Task: estimate the PBE result for WTaO4 (space group I-4m2) (at 12 GPa).
Answer: density of electronic states g(E) within roughly 0.2 eV on either side of the Fermi level 0.208 states/eV per atom

Task: estimate the MACE-MPA-0 (machine-learned potential) result for Ta3VO10 (space group Pm) (at 15 GPa).
Answer: atomic volume 13 Å3/atom

Task: estimate the AM05 result for ordered PbSe0.5Te0.5 (space group R-3m) (at 0.5 GPa).
Answer: lowest Γ-point phonon frequency excluding acoustic modes (imaginary reported as negative) 49.24 cm⁻¹

Task: estimate the PBEsol result for Au2AsCl (space group R3m) (on the lattice of Au2PCl).
Answer: density of electronic states g(E) within roughly 0.2 eV on either side of the Fermi level 0.303 states/eV per atom and mean magnitude of the group velocity on the Fermi surface 5.463 10⁵ m/s

Task: estimate the PW91 result for CdHg4S5 (space group I-4m2).
Answer: E_f -0.4 eV atom⁻¹

Q: What does Stillinger-Weber (force field) give for 10H-ZnS (+1.5% biaxial strain in the (0001) plane, other dimensions held)?
A: The strain energy E_s is 4.395 meV atom⁻¹ and the average in-plane stress (tensile positive) is 2.269 GPa.

Q: What does PBE give for Cu2AuAg (space group Pmm2) (+1% biaxial strain in the (001) plane)?
A: The strain energy E_s is 1.785 meV atom⁻¹ and the average in-plane stress (tensile positive) is 1.753 GPa.

Q: What does PBE0@PBE give for tetragonal SrHfO3 (space group I4/mcm)?
A: The theoretical energy gap is 6.7 eV.
Experiment gives SrHfO3 (cubic perovskite, Pm-3m) a band gap of 6.1 eV.

Q: What does WC give for Hg3Sn (space group C2/m) (remark: doubtful)?
A: The electronic density of states at the Fermi level N(E_F) is 0.294 states/eV per atom.

Task: estimate the PBEsol result for BaAl2B2O7 (space group R32) (-1.5% biaxial strain in the (0001) plane) (remark: doubtful).
Answer: hole effective mass m_h* harmonically averaged over directions 4.928 m₀

Q: What does PBEsol give for AlBN2 (space group Pmn21)?
A: The atomic volume is 8 Å3/atom.

Task: estimate the WC result for GaAlO3 (space group Cm) (+2% uniaxial strain along [001]).
Answer: theoretical E_g (direct) 3.266 eV
Measurements on GaAlO3 (alloy, R-3c) find a band gap of 6.45 eV (film, XPS energy-loss onset).

Q: What does PBEsol give for Li2PdIn (space group F-43m)?
A: The density of electronic states g(E) within roughly 0.2 eV on either side of the Fermi level is 0.369 states/eV per atom and the mean magnitude of the group velocity on the Fermi surface is 8.880 10⁵ m/s.

Task: estimate the PBE+U result for Gd6Cd8Zn15 (space group Fm-3m).
Answer: a-axis length 13.35 Å

Task: estimate the optB88-vdW result for Zn2SnGeO6 (space group R3) (+1.2% biaxial strain in the (0001) plane).
Answer: atomic volume 11 Å3/atom

Task: estimate the rev-vdW-DF2 result for SnSi2C3 (space group Imm2).
Answer: density of electronic states g(E) within roughly 0.2 eV on either side of the Fermi level 0.272 states/eV per atom